First-principles data

Formula, Symmetry, Case, Theory, Mean atomic volume [Å³ per atom], experiment
CoPdAg2In, "P3m1, no. 156", "(0001) biaxial strain, ε = +2.4%", hybrid DFT (HSE06), 19.1, -
AgCu5, "P4/mmm, no. 123", under uniaxial strain of +0.75% in the [110] direction, WC, 12.2, -
PbO, "Imm2, no. 44", -, DFT-PBEsol, 19.2, "PbO (P4/nmm): volume = 19.83 Å³/atom (295 K, diffraction)"
RbICl2, "R-3m, no. 166", -, DFT-PBEsol, 32.5, -
Ba2CuAl7, P-4m2, -, OFR2, 22.5, -
ordered Sc0.5Al0.5N, "P-4m2, no. 115", "(110) biaxial strain, ε = -1%", DFT-PBEsol, 12.2, -
Zr3SeS5, R3, -, HSE06+D3, 23.7, -
CdI2-type HfSe2, -, "(0001) biaxial strain, ε = +0.75%", rev-vdW-DF2, 25.1, -
RbLiMgO2, "C2/m, no. 12", -, DFT (r2SCAN), 13.9, -
NaAuZn2Sn, "I4mm, no. 107", -, SG4, 20.1, -
RbCdP, "P4/nmm, no. 129", -, DFT (r2SCAN), 27.7, -
MgCdZn2S4, "Cm, no. 8", -, HSEsol, 21.3, -